Computed values

compound, symmetry, case, lab value, functional, remark, result
MgPd4Au4, I4/mmm, -, -, SCAN, -, electronic DOS in a window of about ±0.2 eV centered on the Fermi energy 0.428 states/eV per atom
cubic Ag, "Im-3m, #229", pressure: 7.5 GPa, -, SCC-DFTB (tight binding), -, electronic DOS in a window of about ±0.2 eV centered on the Fermi energy 0.336 states/eV per atom; mean carrier speed at the Fermi energy 11.73 10⁵ m/s
cubic SnCuRuSc, "F-43m, #216", -, -, TASK, -, electronic DOS in a window of about ±0.2 eV centered on the Fermi energy 0.611 states/eV per atom; mean carrier speed at the Fermi energy 4.811 10⁵ m/s
NbMo2Pt2Al4, C222, at 4 GPa, -, optPBE-vdW, -, electronic DOS in a window of about ±0.2 eV centered on the Fermi energy 0.780 states/eV per atom
Sc3CoPt2, P4/mmm, +1.5% biaxial strain in the (001) plane, -, GGA-PBEsol, -, "electronic DOS in a window of about ±0.2 eV centered on the Fermi energy 0.600 states/eV per atom; magnetocrystalline anisotropy energy (MAE, easy axis positive) 0.016 meV atom⁻¹; MAE per unit volume (positive for easy-axis anisotropy) 0.158 MJ/m³; local orbital moment on the most magnetic species 0.045 μB; strain-induced change in total energy 4.177 meV atom⁻¹; average in-plane stress (tensile positive) 2.584 GPa"
rhombohedral WSiC2, "R3m, #160", uniaxial [1-100] strain of +1.6%, -, LDA, -, electronic DOS in a window of about ±0.2 eV centered on the Fermi energy 0.394 states/eV per atom; mean carrier speed at the Fermi energy 3.437 10⁵ m/s
AgCuCl6, R-3, -, -, GFN1-xTB (tight binding), -, electronic DOS in a window of about ±0.2 eV centered on the Fermi energy 0.444 states/eV per atom
HfNb3Mo3Al, R3, -, -, r²SCAN, "doubtful: the average over energy may be far from the value at the Fermi level itself, and can even change the other way", electronic DOS in a window of about ±0.2 eV centered on the Fermi energy 0.594 states/eV per atom
tetragonal Ru2NiGe2, "P4/mbm, #127", pressure: 5 GPa, -, GAM, -, electronic DOS in a window of about ±0.2 eV centered on the Fermi energy 0.831 states/eV per atom
tetragonal La2PO2, "I4/mmm, #139", -, -, r²SCAN, -, electronic DOS in a window of about ±0.2 eV centered on the Fermi energy 0.246 states/eV per atom
D019 WIr3, P63/mmc, +0.8% biaxial strain in the (11-20) plane, -, mBEEF, -, electronic DOS in a window of about ±0.2 eV centered on the Fermi energy 0.523 states/eV per atom
rhombohedral In5N3P2, "R3m, #160", -, -, r²SCAN, -, electronic DOS in a window of about ±0.2 eV centered on the Fermi energy 0.070 states/eV per atom
InS, Fm-3m, at 1.5 GPa, -, GGA-PBEsol, -, electronic DOS in a window of about ±0.2 eV centered on the Fermi energy 0.473 states/eV per atom; mean carrier speed at the Fermi energy 8.158 10⁵ m/s
SrLi2Pd, Cmcm, -, -, LDA, -, electronic DOS in a window of about ±0.2 eV centered on the Fermi energy 0.378 states/eV per atom
hexagonal NbS, "P-6m2, #187", "(10-10) in-plane biaxial strain of +2%, no out-of-plane cell relaxation", -, LDA, -, electronic DOS in a window of about ±0.2 eV centered on the Fermi energy 0.672 states/eV per atom; mean carrier speed at the Fermi energy 5.387 10⁵ m/s
tetragonal PuSe2, "P4/nmm, #129", +1.5% (001) biaxial strain, -, LDA, -, electronic DOS in a window of about ±0.2 eV centered on the Fermi energy 2.299 states/eV per atom; spin polarization near EF 92.89 %; max. atomic spin moment ms 4.829 μB
cubic PtFe, "Pm-3m, #221", -, PtFe (P4/mmm): ordered moment = 2.8 μB (for Fe), GGA-PBEsol, not the ground state, electronic DOS in a window of about ±0.2 eV centered on the Fermi energy 1.397 states/eV per atom; mean carrier speed at the Fermi energy 3.157 10⁵ m/s; spin polarization near EF -81.83 %; max. atomic spin moment ms 2.969 μB; relative total energy (P4/mmm phase taken as zero) 195.7 meV atom⁻¹
rhombohedral AuCd6, "R-3, #148", lattice parameters set to Cd6Cu values, -, HSE06, -, electronic DOS in a window of about ±0.2 eV centered on the Fermi energy 0.284 states/eV per atom
C15 ZrCo2, Fd-3m, +1% biaxial strain in the (001) plane, -, r²SCAN, -, electronic DOS in a window of about ±0.2 eV centered on the Fermi energy 1.232 states/eV per atom; strain-induced change in total energy 2.619 meV atom⁻¹; average in-plane stress (tensile positive) 3.005 GPa
orthorhombic MnPtCo2, "Pmmm, #47", -, -, PBEsol+SOC, not the ground state, electronic DOS in a window of about ±0.2 eV centered on the Fermi energy 1.610 states/eV per atom; max. atomic spin moment ms 1.467 μB; largest absolute orbital contribution to an atom's magnetic moment 0.041 μB
orthorhombic W2NbGe2Si4, "Fmm2, #42", uniaxial [010] strain of -2.25%, -, MS-PBEl, -, electronic DOS in a window of about ±0.2 eV centered on the Fermi energy 0.280 states/eV per atom
monoclinic VTi2S3Se3, "Cm, #8", lattice parameters set to Mo2VS3Se3 values, -, rev-vdW-DF2, -, electronic DOS in a window of about ±0.2 eV centered on the Fermi energy 0.542 states/eV per atom; spin polarization near EF 36.59 %; max. atomic spin moment ms 0.688 μB
trigonal HgSbAs, "P3m1, #156", -, -, r2SCAN+D3(BJ), -, electronic DOS in a window of about ±0.2 eV centered on the Fermi energy 0.276 states/eV per atom; relative total energy (R3m phase taken as zero) -10.79 meV atom⁻¹
Fe3CoPt2, P2/m, "-3.6% biaxial strain in the (010) plane, other dimensions held", -, GGA-PBEsol, -, electronic DOS in a window of about ±0.2 eV centered on the Fermi energy 0.657 states/eV per atom; spin polarization near EF -24.17 %; max. atomic spin moment ms 2.673 μB; average in-plane stress (tensile positive) -23.77 GPa